Within PBEsol, rock-salt CaSe (-0.75% uniaxial strain along [110]) is found to have a volume of 25.2 A^3/atom. MoO2 (Fd-3m, cubic) was studied in r²SCAN, where its volume equals 11.5 A^3/atom. Experimentally, MoO2 (P21/c) has a volume of 10.96 Å³/atom (diffraction). Within r²SCAN+rVV10, ZnSnS2 (Pm, monoclinic) (+1% uniaxial strain along [100]) is found to have a volume of 25.7 A^3/atom. GaIn4BAs6 (Cm, monoclinic) was studied in PBEsol, where its volume equals 24.5 A^3/atom.